DFT results

With MGGAC, we obtain for VMoNb$_{2}$S$_{8}$ (Pmm2) an electronic DOS in a window of about ±0.4 eV centered on the Fermi energy of 0.334 states/eV per atom, a near-E$_{F}$ spin polarization of -6.84 % and a largest single-site spin moment (m$_{max}$) of 1.397 Bohr magnetons.

Calculations on the (100) surface of PdCu3 (I4/mmm) (3.7 Å film) with r2SCAN+SOC (remark: doubtful: the k-mesh, or the interpolation on it, may be too coarse) yield an electronic DOS in a window of about ±0.2 eV centered on the Fermi energy of 0.461 states/eV per atom.

Calculations on the (101) facet of SnZr$_{2}$ (I4/mmm) (slab thickness = 13.8 Å) with GAM yield an electronic DOS in a window of about ±0.2 eV centered on the Fermi energy of 0.848 states/eV per atom.

Calculations on Ba$_{3}$SiGe$_{2}$O$_{9}$ (R$\bar{3}$m) with DFT-r2SCAN yield a directional harmonic mean hole mass ⟨1/m$_{h}$*⟩⁻¹ of 2.187 m_0, an arithmetic mean of the Voigt and Reuss shear moduli of 80.50 GPa, a VRH Young's modulus of 201.3 GPa, a stiffness matrix element C11 of 244.1 GPa, a stiffness matrix element C12 of 84.73 GPa and a stiffness matrix element C13 of 51.23 GPa.

With DFT-HSE06, we obtain for In$_{5}$Cu$_{2}$Sr (C2/m) a theoretical energy gap of 0.00 eV.

Calculations on a Hg$_{\mathrm{Au}}$ center in ZnAuCsTe$_{2}$ (Cmme) (with 12.5% mercury) with r2SCAN50 yield a theoretical occupied-unoccupied gap of 2.849 eV, a cell spin magnetic moment of 1 Bohr magnetons and a largest single-site spin moment (m$_{max}$) of 0.218 Bohr magnetons.

Calculations on La2GaAl2Ge (P-6m2) with DFT-r2SCAN yield a cell parameter a of 4.319 Å, a lattice constant c of 8.959 Å, a D$_{calc}$ of 5.439 g/cm3, a mean NN distance of 2.779 Å and a minimum interatomic distance of 2.494 Å.

With vdW-DF3-opt1, we obtain for the (010) facet of PtLa$_{6}$Se$_{5}$ (C2/m) (slab thickness = 19.1 Å) (remark: doubtful: it includes the strain energy of another functional's geometry) a surface energy σ of 1.04 J/m².

With DFT-r2SCAN, we obtain for double perovskite InSr$_{2}$SbO$_{6}$ a theoretical maximum bandgap in the neighbourhood of the Fermi energy of 2.633 eV and a theoretical occupied-unoccupied gap of 2.633 eV. When it is measured, the optical gap is 4.0 eV (roughly, leaving aside a weak absorption at lower energies, at room temperature, by diffuse reflectance, on a powder).

Calculations on antimony substituting for tellurium in tetragonal GaCuBe₂Te₄ (I4̄2m) (1 in 16) with DFT-HSE06 (remark: doubtful: it includes the strain energy of another functional's geometry) yield a substitutional energy of 1.51 eV.

Calculations on a Nb$_{\mathrm{Ge}}$ center (site 2 of 2) in α-germanium nitride (1 out of 12) with PBEsol+DMFT yield a long-time d-shell moment in the paramagnet (maximum over sites) of 0.832 Bohr magnetons and a maximum equal-time d-shell moment of 1.599 Bohr magnetons.

Calculations on Zn$_{2}$Rb$_{2}$OS$_{2}$ (C2/m) with HISS yield a theoretical maximum bandgap in the neighbourhood of the Fermi energy of 4.070 eV and a theoretical occupied-unoccupied gap of 4.070 eV.

With DFT-r2SCAN, we obtain for IrIn2O6 (Pnnm) a cell volume per atom of 13.2 Å^3/atom.

With HSE12, we obtain for the (100) facet of Pd$_{5}$Fe$_{4}$ (I4/mmm) (slab thickness = 8.0 Å) an electronic DOS in a window of about ±0.2 eV centered on the Fermi energy of 0.289 states/eV per atom, a near-E$_{F}$ spin polarization of -29.02 % and a largest single-site spin moment (m$_{max}$) of 3.656 Bohr magnetons.

With DFT-PBEsol, we obtain for the (010) facet of In$_{2}$ZnBa$_{5}$ (Pbam) (slab thickness = 7.1 Å) an electronic DOS in a window of about ±0.2 eV centered on the Fermi energy of 0.870 states/eV per atom.

Calculations on the (001) facet of AuMgSr (Pnma) (slab thickness = 8.9 Å) with DFT (LDA) yield an electronic DOS in a window of about ±0.2 eV centered on the Fermi energy of 0.601 states/eV per atom.

With DFT-r2SCAN, we obtain for a (100) surface slab of Ni$_{2}$PdCoFe$_{2}$ (slab thickness of about 11 Å, indexed in the ordered cell, Ni atoms nearest the surface replaced with Ir) a net magnetic moment μ of 1.58 Bohr magnetons per atom.

With DFT-r2SCAN, we obtain for Re substituting for Cu in CuMoO4-III (P-1) (1 in 4) (remark: not the ground state; doubtful: the run may have ended in a false, metastable or unconverged electronic or spin state) a substitutional energy of -1.12 eV.

Calculations on the (010) facet of AlGaSc$_{3}$N$_{5}$ (Imm2) (slab thickness = 6.6 Å) with r2SCAN+D3(BJ)-ATM yield a theoretical energy gap of 1.28 eV.

Calculations on Br substituting for Te (site 2 of 2) in PdTe2 (Pnma) (1 in 16) with rev-vdW-DF2 yield an electronic DOS in a window of about ±0.4 eV centered on the Fermi energy of 0.493 states/eV per atom.

Calculations on the (001) facet of Pd$_{5}$V$_{2}$ (C2/c) (slab thickness = 10.5 Å) with DFT-PBEsol yield a workfunction of 4.45 eV.

Calculations on the (10$\bar{1}$0) facet of Ga$_{3}$ZnSc$_{3}$Ge$_{2}$ (P$\bar{6}$2m) (slab thickness = 5.9 Å) with DFT-PBEsol (remark: doubtful) yield a workfunction of 3.46 eV.

With DFT-r2SCAN, we obtain for a neutral H interstitial in Ta8W (I4/mmm) (27-atom cell) an electronic DOS in a window of about ±0.4 eV centered on the Fermi energy of 1.076 states/eV per atom.

With MACE-MPA-0 (machine-learned potential), we obtain for Cu$_{2}$Bi$_{6}$SiGeSe$_{14}$ (P3) a formation energy of -0.32 eV atom⁻¹.